DFT results

Q: What does optB88-vdW give for Ge2Sn (I4/mmm)?
A: The DOS near EF (about ±0.2 eV) is 0.589 states/eV per atom.

Q: What does PET-OMat-S (machine-learned potential) give for YScMn2O6 (P-3m1)?
A: The c44 is 92.39 GPa.

Task: estimate the LDA result for Y2CdS4 thiospinel (biaxially strained by -1.5% in the (001) plane).
Answer: harmonic mean of the directional hole effective masses 0.460 m_e, energy difference ΔE with respect to the unstrained lattice 2.525 meV/atom and average in-plane normal stress (+ tensile, − compressive) -1.120 GPa

Task: estimate the PET-OMat-S (machine-learned potential) result for Nb2RuC (P63/mmc).
Answer: c44 60.02 GPa, Poisson's ratio (Hill) 0.328, isotropic aggregate VP 6.330 km/s, polycrystalline shear wave velocity 3.204 km/s and θD from elastic constants 442.2 K

Task: estimate the GGA-PBEsol result for AuPdSn2 (P-31m) (2 GPa).
Answer: computed band gap 0.00 eV

Task: estimate the GGA-PBE result for Cu3Au-type PtCu3 (keeping the PtNi3 lattice) (remark: doubtful).
Answer: ⟨vF⟩ 5.127 10⁵ m/s

Q: What does r²SCAN give for CrNBr (Cmmm) (6 GPa)?
A: The DOS near EF (about ±0.2 eV) is 0.361 states/eV per atom, the electron spin polarization in an energy window around EF is 96.73 % and the largest local spin magnetic moment μ_spin is 2.291 μB.

Q: What does GGA-PBEsol give for Bi2AuCuS4 (Pm) (biaxially strained by +1.5% in the (001) plane)?
A: The maximum first-shell bond length around bismuth is 3.394 angstrom and the ε⊥ (normal to the (001) plane) is -1.651 %.

Q: What does LDA give for Tl4AgInH8 (Cmmm)?
A: The formation energy is 0.33 eV per atom.

Task: estimate the GGA-PBE result for AgAlB4C4 (P2/m).
Answer: volume 9.7 A^3/atom

Task: estimate the CHGNet 0.3.0 (machine-learned potential) result for CoNiGeSi (Pmn21).
Answer: volume 12.7 A^3/atom

Experiment gives unstrained MoP (P-6m2) a volume of 14.35 Å³/atom (diffraction).
Task: estimate the GGA-PBEsol result for hexagonal molybdenum phosphide (uniaxial strain ∥ [11-20]: +3.6%).
Answer: volume 14.4 A^3/atom

Task: estimate the GGA-PBEsol result for Sb2POBr (P4/nmm) (keeping the Sb2POCl lattice).
Answer: DOS near EF (about ±0.2 eV) 0.178 states/eV per atom

In the lab, unstrained MgAl2S4 (Pnma) shows a volume of 19.10 Å³/atom (diffraction).
Q: What does MACE-MPA-0 (machine-learned potential) give for spinel magnesium thioaluminate (biaxially strained by -0.5% in the (001) plane)?
A: The volume is 19.1 A^3/atom.

Q: What does HSE06@PBE give for MgCdZnO3 (P21)?
A: The computed smallest direct gap is 2.432 eV.

Task: estimate the GGA-PBEsol result for CuPt-ordered Ga2PAs.
Answer: volume 21.3 A^3/atom

Q: What does MACE-MPA-0 (machine-learned potential) give for Re2Mo2SeTe7 (Pm) (remark: doubtful: it includes the strain energy of another functional's geometry)?
A: The formation energy is -0.18 eV per atom.

Q: What does HSE give for an ultrathin sheet of CdCl2 (cadmium chloride)?
A: The VBM depth below vacuum is 8.89 eV.

Task: estimate the GGA-PBE result for ScInN2 (C2/m) (remark: doubtful: the differences between the cells may be largely numerical noise or rounding).
Answer: harmonic mean of the directional hole effective masses 0.541 m_e

Q: What does PBE+D3(BJ) give for Mg2PCl (R3m) (remark: without LO-TO splitting)?
A: The maximum zone-center phonon frequency (no LO-TO splitting) is 406 cm-1.

Task: estimate the GGA-PBEsol result for W2AlN3 (Immm).
Answer: volume 9.4 A^3/atom

Task: estimate the MACE-MPA-0 (machine-learned potential) result for HfWCSi (R3m).
Answer: volume 14.0 A^3/atom

Experimentally, TlBr (Pm-3m) has a bulk modulus of 22.5 GPa.
Q: What does AM05 give for rock salt thallium bromide (Fm-3m)?
A: The bulk modulus K is 22 GPa.

Task: estimate the GW (G0W0@PBE) result for half-Heusler ScPtSb.
Answer: computed smallest direct gap 0.731 eV

Task: estimate the PET-MAD-S 1.6 (machine-learned potential) result for HfZrNb2O8 (P-4m2) (+2% biaxial strain in the (001) plane).
Answer: volume 11.1 A^3/atom

Task: estimate the GGA-PBEsol result for BiSi2NbO8 (I-4m2) (under uniaxial strain of +2.25% in the [001] direction, other dimensions fixed).
Answer: electron effective mass m* 1.28 m_e

Task: estimate the GGA-PBEsol result for GeSi2O6 (C2) (biaxially strained by +1% in the (001) plane).
Answer: energy difference ΔE with respect to the unstrained lattice 0.397 meV/atom and average in-plane normal stress (+ tensile, − compressive) 0.733 GPa

Task: estimate the MACE-MPA-0 (machine-learned potential) result for CdSnN2 (cadmium tin nitride) (R3m).
Answer: lowest zone-centre optic mode frequency (negative when imaginary) 67.86 cm-1

In the lab, CeO2 (Fm-3m) shows an electronic permittivity of 5.31 (fluorite) and a refractive index of 2.2 (cubic, at 5000 nm).
Q: What does GGA-PBEsol give for ceria (CeO2) (Fm-3m)?
A: The lowest zone-centre optic mode frequency (negative when imaginary) is 279.8 cm-1, the mean electronic dielectric constant ε∞ is 7.821, the long-wavelength refractive index n∞ averaged over polarisation directions is 2.797 and the birefringence (ne − no) is 0.000.

Q: What does HSE give for Sr2TiSnO6 (Pmm2) (keeping the Ba2TiSnO6 lattice)?
A: The computed band gap is 3.65 eV.

Task: estimate the MACE-MPA-0 (machine-learned potential) result for an ultrathin sheet of CdGeCl6 (keeping the CdSiCl6 lattice).
Answer: lowest zone-centre optic mode frequency (negative when imaginary) 47.74 cm-1

Task: estimate the PET-MAD-S 1.6 (machine-learned potential) result for SiWO4 (Cmmm).
Answer: bulk modulus K 300 GPa